DFT results

We ran PBE on LaNdBi2 in R-3m, No. 166 ((0001) biaxial strain, ε = -1.5%) and found that its volume is 35.6 Å³ per atom. We ran PBE on cubic double perovskite Ba2BiTaO6 and found that its theoretical smallest direct gap is 2.557 eV. As measured, Ba2BiTaO6 (R-3) has a band gap of 3.2 eV (film, 40 nm, optical absorption). We ran PBE on NaMgBO3 in C2/c and found that its volume is 10.3 Å³ per atom. Measurements on it find a volume of 10.02 Å³/atom (295 K, diffraction). We ran PET-OMat-S (machine-learned potential) on NaCl-type tin monophosphide and found that its formation energy is 0.00 eV per atom. We ran PBE on ErZn5 in P6/mmm, No. 191 ([0001] axis strained by -1.5%, remaining dimensions unchanged) (remark: doubtful: the cells may be in different spin or electronic states, so their differences needn't come from the stated change) and found that its density of states within about 0.2 eV of the Fermi level is 1.099 states/eV per atom, its spin polarisation near the Fermi level is -69.51 %, its largest spin moment on one atom is 2.484 μB, its energy relative to the unstrained cell is -6.655 meV/atom and its uniaxial stress, positive in tension is -1.980 GPa. When SnSi4Ge5 in I-4m2, No. 119 is calculated with PBE, the elastic Debye temperature is 390.6 K. We ran LDA on W2Mo3N5 in P-6m2, No. 187 (remark: doubtful) and found that its density of states at the Fermi level is 0.591 states/eV per atom. When NbSSe in P-3m1, No. 164 is calculated with PBE+D3(BJ), the density of states within about 0.2 eV of the Fermi level is 0.887 states/eV per atom. We ran LDA on a sheet of VNbS4 (in-plane strain: +1%, biaxial) and found that its mean distance to the nearest neighbour is 2.358 Å, its height between the outermost atoms is 3.063 Å, its shortest distance from V to its first shell of neighbours is 2.338 Å and its longest distance from V to its first shell of neighbours is 2.355 Å. We ran PBE on SnSi7Ge8 in Cm, No. 8 and found that its lattice constant a is 13.29 Å, its lattice constant b is 4.009 Å, its lattice constant c is 13.90 Å, its density is 4.079 g/cm³, its mean distance to the nearest neighbour is 2.431 Å and its β of the conventional cell is 99.97 °. We ran PBEsol on K2BrI in P4/mmm, No. 123 and found that its static dielectric constant is 6.3. We ran PBEsol on cubic K2SnBr6 in Fm-3m (+1.6% biaxial strain in the (001) plane, other dimensions held) and found that its mean electron effective mass is 0.31 electron masses. We ran MACE-MPA-0 (machine-learned potential) on LaLuO3 in C2/m (+0.75% uniaxial strain along [010]) and found that its volume is 14.8 Å³ per atom. When AlIn3N4 in Cm, No. 8 (biaxially strained by -2.25% in the (010) plane, cell otherwise fixed) is calculated with LDA, the hole mass (harmonic mean over directions) is 0.338 m_e, the energy relative to the unstrained cell is 17.41 meV/atom and the mean in-plane stress, positive in tension is -9.087 GPa. When WMoN2 in Cc, No. 9 is calculated with MACE-MPA-0 (machine-learned potential) (remark: doubtful), the volume is 9.9 Å³ per atom. When Cs3TaNb2O9 in P4mm is calculated with MACE-MPA-0+D3(BJ) (machine-learned potential), the lowest optical phonon at the zone centre (negative if imaginary) is 34.26 cm⁻¹. When Sc2AlN3 in Immm, No. 71 is calculated with PBE, the theoretical band gap is 0.47 eV. We ran PBE on BaSrTiSnO6 in I-4, No. 82 (remark: doubtful) and found that its hole mass (harmonic mean over directions) is 1.219 m_e. We ran SevenNet-0 (machine-learned potential) on Ga5Al2PAs6 in R3m and found that its bulk modulus is 64 GPa. When Ca3NP in Pm-3m, No. 221 is calculated with PBEsol, the mean electron effective mass is 0.27 electron masses. We ran MACE-MPA-0 (machine-learned potential) on InNbCSn in P3m1 (at 0.5 GPa) and found that its volume is 19.9 Å³ per atom. We ran vdW-DF-cx on In2B3N5 in Fmm2, No. 42 (1.5 GPa) and found that its mean electron effective mass is 0.46 electron masses. We ran r²SCAN+rVV10 on CrPI in P-6m2, No. 187 (with the lattice vectors of MoPI) and found that its net magnetic moment is 1.00 μB per atom. We ran PBEsol on CrB-type calcium monosilicide (-1% [010] uniaxial strain) and found that its volume is 22.9 Å³ per atom. Experimentally, unstrained CaSi (Cmcm) has a volume of 24.22 Å³/atom (diffraction).